Computed values

Compound & Space group & Case & lab value & Theory & Remark & Result \\
\hline
BiMn5Ni2O12 (bismuth manganese nickel oxide) & Cm, No. 8 & - & - & PBE+U & - & E_form -1.7 eV/atom \\
ScTi3N4 (scandium titanium nitride) & Pm-3m, No. 221 & -2% (001) biaxial strain & - & GFN1-xTB (tight binding) & - & energy relative to the unstrained structure 7.138 meV per atom; mean biaxial stress (tension positive) -6.949 GPa \\
Ga3PAs2 & P63mc & - & - & GFN1-xTB (tight binding) & - & average volume per atom 23 Å3/atom \\
ordered PtPdGe0.5Si0.5 & Cm, No. 8 & uniaxially strained by +2.4% along [010] & - & DFT (r2SCAN) & - & d_max from Pd to its first coordination shell 3.049 Å; mean ε_trans -0.989 % \\
MgHf2O5 (magnesium hafnium oxide) & Cmcm, No. 63 & uniaxially strained by +1.5% along [001] & - & DFT (PBE) & - & electron band mass 0.48 mₑ \\
Sr2ZrMnO6 (strontium zirconium manganese oxide) & P4/mmm, No. 123 & - & - & SCAN & not the ground state; doubtful: it includes the strain energy of another functional's geometry & E_form -3.1 eV/atom \\
zinc-blende InP & F-43m & -3% biaxial strain in the (001) plane & - & PBE+D3(BJ) & - & energy relative to the unstrained structure 13.10 meV per atom; mean biaxial stress (tension positive) -2.801 GPa \\
ordered In0.5Al1.5O3 & Cm, No. 8 & using the GaAl3O6 cell parameters & - & DFT (PBE) & doubtful & harmonic average of the effective mass of holes over crystal directions 0.990 mₑ \\
SiC & P3m1 & - & SiC (β, cubic, F-43m): formation enthalpy = -65.3 kJ/mol (298 K) & DFT (LDA) & - & E_form -0.3 eV/atom \\
oP10-FeB4 & - & -1.5% (010) biaxial strain & unstrained FeB4 (Pnnm): volume = 7.28 Å³/atom (diffraction) & PET-OMAD-S (machine-learned potential) & - & average volume per atom 7 Å3/atom \\
B2 CoAl & - & - & - & optB88-vdW & without LO-TO splitting & highest phonon wavenumber at q = 0 (without LO–TO splitting) 324 1/cm \\
AlP (aluminum phosphide) & Pa-3, No. 205 & - & - & DFT (PBEsol) & - & average volume per atom 19 Å3/atom \\
CaMgCuO3 (calcium magnesium copper oxide) & Imm2, No. 44 & at 4 gigapascals & - & RPBE+D3 & - & electronic DOS in a window of about ±0.2 eV centered on the Fermi energy 0.117 states/eV per atom \\
2H-BaMnO3 & P63/mmc, No. 194 & - & - & DFT (LDA) & - & magnetic moment 0.5 μB/atom \\
Ta3Nb3C2N & P3 & - & - & DFT (LDA) & doubtful: it includes the strain energy of another functional's geometry & E_form -0.9 eV/atom \\
AuCuSb2 & P-3m1 & - & - & DFT (PBE) & - & softest optical mode frequency at q = 0 (negative if unstable) 63.27 1/cm \\
HfZrVN3 & Imm2 & -1% biaxial strain in the (001) plane & - & DFT (PBE) & - & magnetic moment 0.2 μB/atom \\
CsCl-type CsAu & - & - & volume = 38.71 Å³/atom (diffraction) & DFT (PBE) & - & average volume per atom 42 Å3/atom \\
PbSi5Ge6 & P3m1, No. 156 & uniaxially strained by +3% along [0001] & - & AM05 & - & electronic DOS in a window of about ±0.4 eV centered on the Fermi energy 0.143 states/eV per atom \\
Ni5B (nickel boride) & I4/mmm, No. 139 & using the Pd5B cell parameters & - & DFT (PBE) & - & electronic DOS in a window of about ±0.2 eV centered on the Fermi energy 1.478 states/eV per atom; DOS spin polarization near EF -62.26 %; maximum local spin moment 0.715 μB \\
CdI2 (cadmium iodide) & - & 2D sheet & - & DFT (PBE) & without LO-TO splitting & highest phonon wavenumber at q = 0 (without LO–TO splitting) 138 1/cm \\
α-quartz SiO2 & - & (0001) biaxial strain, ε∥ = +3%, ε⊥ = 0 & unstrained SiO2 (quartz, P3121): band gap = 9.0 eV (approximate) & hybrid DFT (HSE06) & - & computed bandgap 7.3 eV \\
A-type Nd2O3 & - & +1% (0001) biaxial strain & - & rigid-ion Morse (force field) & - & energy relative to the unstrained structure 1.652 meV per atom; mean biaxial stress (tension positive) 1.647 GPa \\
ordered Sc0.5In0.5N & P4/mmm, No. 123 & - & - & DFT (LDA) & - & lattice parameter a 3.187 Å; unit-cell parameter c 4.560 Å; ρ_calc 6.734 g/cm3; mean NN distance 2.253 Å; smallest first-neighbour distance of nitrogen 2.253 Å; d_max from N to its first coordination shell 2.280 Å \\